Calculations on Ni3Be2Si2 (R-3m) with r2SCAN meta-GGA yield an average volume per atom of 10.4 A^3/atom.
With r2SCAN meta-GGA, we obtain for Re3H (P-31m) an average volume per atom of 11.5 A^3/atom.
With r2SCAN+rVV10, we obtain for L12 LaSn3 (Pm-3m) an average volume per atom of 27.2 A^3/atom. In the lab, it shows a volume of 27.34 Å³/atom (diffraction).
Calculations on KAg3Sn4Si6As12 (R3m) with r2SCAN+rVV10 yield an average volume per atom of 23.6 A^3/atom.
With HSE06+D3, we obtain for Cd2AsI (Pmma) an average volume per atom of 31.3 A^3/atom.
Calculations on Cs2I4O11 (P1) with HSE06 hybrid DFT yield an average volume per atom of 20.3 A^3/atom. As measured, Cs2I4O11 (P21/c) has a volume of 19.29 Å³/atom (293 K, diffraction).
With r2SCAN+rVV10, we obtain for Sb3AsS6 (Pmc2_1) an average volume per atom of 24.0 A^3/atom.
With r2SCAN meta-GGA, we obtain for Ag3Cd2In (P2/c) an average volume per atom of 19.1 A^3/atom.
With r2SCAN+rVV10, we obtain for chalcopyrite MgSiN2 an average volume per atom of 10.5 A^3/atom.
With HSE06 hybrid DFT, we obtain for ordered Hg0.25Cd0.5Zn0.25Sb (Pc) an average volume per atom of 28.3 A^3/atom.
Calculations on ScAg3In2 (P63/mmc) with r2SCAN meta-GGA yield an average volume per atom of 19.9 A^3/atom.
Calculations on TbBiO3 (R3c) with HSE06 hybrid DFT yield an average volume per atom of 16.6 A^3/atom.
With rev-vdW-DF2, we obtain for HfSe (R-3m) an average volume per atom of 23.7 A^3/atom.
With r2SCAN meta-GGA, we obtain for PbHfV2O8 (P-1) an average volume per atom of 12.3 A^3/atom.
Calculations on LiMgBi (Cmmm) with r2SCAN meta-GGA yield an average volume per atom of 30.2 A^3/atom.
With r2SCAN meta-GGA, we obtain for alpha-NaAlO2 an average volume per atom of 9.3 A^3/atom.